vdW-DF predicts that nickel tungstate (P2/c, #13) has a maximum local spin moment of 1.539 μB. As measured, it has an ordered moment of 2.25 μB (for Ni, by neutron diffraction, on a single crystal).

r²SCAN predicts that BaVAs2O8 (C2/m) has a maximum local spin moment of 0.857 μB.

HSE predicts that MgNi3F8 (R-3m) has a maximum local spin moment of 1.728 μB.

SCAN+rVV10 gives KVS2O8 (R-3, #148) a maximum local spin moment of 1.859 μB.

HISS gives intermetallic TaMn4Al3(110) (P4/mmm, #123) (4.2 Å thick film) a maximum local spin moment of 4.255 μB.

WC gives VGeO4(110) (I41md, #109) (8.9 Å thick film) a maximum local spin moment of 1.123 μB.

HSE gives neutral v_{N} (site 2 of 3) in magnesium molybdenum nitride Mg3MoN4 (C2/m, #12) (supercell of 48 atoms) (remark: doubtful: differences from other cells or methods may come from unequal k-meshes, smearings or other settings) a maximum local spin moment of 0.529 μB.

HISS predicts that europium hydride bromide(100) (P4/nmm, #129) (10.1 Å thick film) has a maximum local spin moment of 6.844 μB.